DFT results

Sr3B2N4 in Pm-3m was studied in r2SCAN meta-GGA, where its magnetization M equals 0.00 μB/atom.

the (110) Ti3N4 surface in Pm-3m was studied in r2SCAN meta-GGA, where its work function equals 4.15 eV.

ScTi2N in Cmmm was studied in r2SCAN meta-GGA, where its shear modulus equals 74 GPa and its modulus of elasticity equals 187 GPa.

Within r2SCAN meta-GGA, YSc3Hf5Ge8Se24 in Cm is found to have a theoretical density of 5.58 g/cm³, an E_hull (compound itself excluded from the hull) of 41 meV atom⁻¹ and a cohesive energy per atom of 4.52 eV/atom.

Zr4N5 in C2/m (spin-unpolarized) was studied in r2SCAN meta-GGA, where its average volume per atom equals 14.2 Å³ per atom.

Cr4GeS8 in I-4m2 was studied in r2SCAN meta-GGA, where its theoretical density equals 3.72 g/cm³ and its cohesive energy per atom equals 4.07 eV/atom.

Zn2PBr in Pna2_1 was studied in derived from HSE06, and from the study of doping limits (r²SCAN, against HSE06's band edges), where its energy difference between the n-type and p-type doping limits equals 1.10 eV.

Within r2SCAN meta-GGA, NdHgAsO in P4/nmm (remark: 4f levels left out) is found to have a computed band gap of 0.79 eV.

Zr6In4C3H2 in P-3m1 was studied in r2SCAN meta-GGA, where its average volume per atom equals 17.0 Å³ per atom.

the (0001) LiTm2PS2 surface in P-3m1 (against: TiO2) was studied in r2SCAN meta-GGA (remark: 4f levels left out), where its E_vac − E_VBM (semilocal DFT) equals 3.97 eV and its EA (semi-local DFT) equals 3.05 eV.

Within r2SCAN meta-GGA, CsLi17Nb18O36 in P-3 is found to have an average volume per atom of 10.3 Å³ per atom.

Within r2SCAN meta-GGA, Nb7SeS in C2/m is found to have a formation enthalpy of -0.46 eV/atom.

Within HSE06 hybrid DFT, BaZnAsF in P4/nmm is found to have a computed smallest direct gap of 1.00 eV and a computed band-gap energy (incl. SOC) of 0.89 eV.

Within r2SCAN meta-GGA, Hf6(CN2)C2N3 in P-3m1 is found to have a magnetization M of 0.00 μB/atom.

Within r²SCAN+rVV10, PbLu6Bi9Te24 in Cm is found to have a computed band gap of 0.00 eV.

Within an independent-particle absorption spectrum (r²SCAN, shifted to HSE06's gap), Na4Ga3Ge3O12(OH) in R3c (gap: HSE06, wavelength: 589, thickness: 500) is found to have a computed optical absorption edge minus bandgap of 0.24 eV, a 589 nm refractive index of 1.58 and a birefringence (λ = 589 nm) of 0.001.

NaNbMo2S6 in P-3 was studied in HSE06 hybrid DFT, where its computed band gap equals 1.03 eV.

Within r²SCAN+rVV10, the (001) PdH2S4 surface in C2/m is found to have a γ_surf of 0.17 J m⁻².

Within r2SCAN meta-GGA, the (20-21) surface of HfNiAl in P-62m (no spin) is found to have a γ_surf of 2.24 J m⁻².

Dy2MgGeO6 in P2_1/c was studied in HSE06 hybrid DFT (remark: 4f levels left out), where its computed band gap equals 6.71 eV.

SnSO4 in Cmcm was studied in r2SCAN meta-GGA, where its formation enthalpy equals -1.39 eV/atom. In experiments on SnSO4 (Pnma), the formation enthalpy is -887 kJ/mol, or -1.53 eV/atom.

Within r2SCAN meta-GGA, Ni2Cu5Sn4Sb4 in P-3m1 is found to have a theoretical density of 8.06 g/cm³, an E_hull (compound itself excluded from the hull) of 33 meV atom⁻¹, a cohesive energy per atom of 3.51 eV/atom and a density of states at the Fermi level of 0.37 per eV per atom.

HfTi2SiC2 in P6_3/mmc was studied in r2SCAN meta-GGA, where its computed band gap equals 0.00 eV.

Within r²SCAN+rVV10, CdCl2 in P-3m1 is found to have a computed smallest direct gap of 4.32 eV. Experiment gives CdCl2 (R-3m) a band gap of 6.4 eV (single crystal, near-normal-incidence reflectance).